crystal; space group; functional; result; experiment
hexagonal YNiRh; P-6m2, no. 187; HSE06; elastic Debye temperature 295.5 K; -
orthorhombic YHfTiIr2; F222, no. 22; HSE06; "density of states within about 0.4 eV of the Fermi level 0.679 states/eV per atom; highest zone-centre vibration of the computed cell 288.6 cm⁻¹; energy of mixing from YTi2Ir2 and YHf2Ir2 in the I4/mmm structure 26.02 meV/atom"; -
monoclinic NbP4; C2/c, no. 15; PET-MAD-S 1.6 (machine-learned potential); bulk modulus 122 GPa; -
NbPd3; Fmmm; HSEsol; volume 15 Å³ per atom; NbPd3 (I4/mmm): volume 15.01 Å³/atom (diffraction)